Calculated properties

KNbSi2O7 (P4bm) / DFT (r2SCAN) / bulk elastic modulus 108 GPa
tetragonal molybdenum dioxide / r2SCAN+U / bulk elastic modulus 245 GPa
monoclinic BaSbI (P2$_1$/m, No. 11) / r2SCAN+rVV10 / calculated density 5.67 g/cm^3 / ΔE vs. competing phases -38 meV atom⁻¹ / cohesion energy 3.70 eV atom⁻¹ / DOS at the Fermi level 0.00 per eV per atom
La2Nb12W3O37 (C2/m) / DFT (PBEsol) / calculated density 5.78 g/cm^3 / ΔE vs. competing phases 50 meV atom⁻¹ / DOS at the Fermi level 0.35 per eV per atom
monoclinic ordered Sn$_{0.125}$Ge$_{0.875}$B$_3$ (Cm, No. 8) / r2SCAN with the gap of HSE06, with independent particles / maximum principal index of refraction at λ = 1550 nm 3.44
monoclinic Ba$_3$MgTe$_2$S$_3$ (P2$_1$, No. 4) / r2SCAN+rVV10 / bulk elastic modulus 18 GPa
cubic ordered Mg$_{0.75}$Cd$_{0.25}$Te (P-43m, No. 215) / DD-r2SCANH with spin-orbit coupling / calculated band gap 3.09 eV [measured: Mg0.75Cd0.25Te (alloy, F-43m): band gap = 2.8 eV (film)]
HfNb3C4 (P-3m1), (10-12) surface / DFT (r2SCAN) / surface energy γ 2.52 J/m2
monoclinic Ca$_3$Lu$_2$Ta$_2$Mo$_3$O$_{20}$ (C2/c, No. 15), gap: G0W0 / r2SCAN with the gap of G0W0@r2SCAN, with independent particles / max. principal optical refractive index extrapolated to zero photon energy 2.01 / oscillator energy in the single-oscillator model of refractive index dispersion 10.4 eV
rhombohedral ordered Hg$_{0.2}$Cd$_{0.8}$Te (R3m, No. 160) / DFT (r2SCAN) / calculated E$_P$ at the smallest direct gap 7.52 eV
orthorhombic Pt$_2$TiO$_6$ (Pbcn, No. 60) / DFT (r2SCAN) / V/N 10.6 Å3/atom
monoclinic Y$_5$NbMo$_2$O$_{16}$ (P2/c, No. 13), temperature: 300 / hybrid DFT (HSE06) / κ$_L$,c (300 K, BTE, HSE06) 2.22 W/(m K)
Ni6Zr7S14 (P3) / DFT (r2SCAN) / V/N 17.6 Å3/atom
monoclinic PbSbTe$_3$ (Cm, No. 8) / DFT (r2SCAN) / shear modulus μ 13 GPa / E 35 GPa
monoclinic Li$_4$Fe$_2$Cr$_3$V$_3$O$_{16}$ (Cm, No. 8) / r2SCAN+U / shear modulus μ 63 GPa / E 164 GPa
rock-salt TiC (Fm-3m) / linear response in r2SCAN / electron-phonon mass enhancement parameter λ 0.21
1T-SiTe2 (P-3m1) / Eliashberg theory (on r2SCAN's linear response, with PBEsol's spin-orbit correction) (remark: relaxed again to a c axis 6% longer than its try's) / Sommerfeld constant from r2SCAN with any spin-orbit coupling correction included 6.17 mJ/(mol K²) / anisotropic Eliashberg T$_c$ (r2SCAN, with any spin-orbit correction) 4.3 K / electron-phonon mass enhancement parameter λ 0.79 / T$_c$ (isotropic Migdal–Eliashberg) 3.9 K
rhombohedral Mo$_{16}$S$_{31}$ (R3m, No. 160) / r2SCAN+rVV10 / magnetization M 0.00 μB/atom
tetragonal aluminum arsenate (I-4, No. 82) / DFT (r2SCAN) / ΔE$_f$ -2.16 eV atom⁻¹ [measured: AlAsO4 (P3121): formation enthalpy = -1431.1 kJ/mol (298.15 K)]
hexagonal ThBeSi (P6$_3$/mmc, No. 194) / DFT (r2SCAN) / shear modulus μ 94 GPa / E 222 GPa
tetragonal K$_2$CuV$_2$O$_7$(201) slab (P-42$_1$m, No. 113) / r2SCAN+rVV10 / surface energy γ 0.52 J/m2
TlNbO2F2 (Pc) / r2SCAN+rVV10 / calculated density 6.65 g/cm^3 / cohesion energy 5.51 eV atom⁻¹
orthorhombic LaBiO$_2$Se(130) slab (Cmcm, No. 63) / DFT (r2SCAN) / surface energy γ 0.67 J/m2
monoclinic TlCa$_2$SbO$_6$ (P2$_1$/c, No. 14) / r2SCAN+rVV10 / calculated density 6.48 g/cm^3 / ΔE vs. competing phases -6 meV atom⁻¹ / cohesion energy 4.89 eV atom⁻¹
triclinic iron(II) molybdate (P-1, No. 2) / r2SCAN+U / magnetization M 0.00 μB/atom
(NOF2)(BF4) (P1) / r2SCAN+rVV10 / calculated density 2.60 g/cm^3 / ΔE vs. competing phases 59 meV atom⁻¹ / cohesion energy 3.81 eV atom⁻¹
Ca2HfN2 (R-3m) / r2SCAN+rVV10, from the optical spectrum / Drude plasma frequency 3.61 eV
monoclinic Tm$_{11}$S$_{14}$ (C2/m, No. 12) / DFT (r2SCAN) / ΔE$_f$ -2.33 eV atom⁻¹
tetragonal V$_7$Fe$_{17}$Ga$_4$Al$_4$ (I4/mmm, No. 139) / DFT (r2SCAN) / bulk elastic modulus 152 GPa
tetragonal Sc$_4$AsSe$_3$ (I4/mmm, No. 139) / DFT (PBEsol) / square-wire resistivity ρ (w = 8 nm, T = 300 K) 29.8 micro-ohm cm
1T-VSe2 (P-3m1) / r2SCAN+rVV10 (remark: the magnetic order is undecided) / largest local moment 1.23 μ_B / magnetization 0.20 T / magnitude of the spin polarisation P at the Fermi energy 83 % / min(E$_{non}$-FM) − E$_{FM}$ 3 meV per magnetic atom
C2ON2 (Pbcn) / DFT (r2SCAN) / V/N 6.6 Å3/atom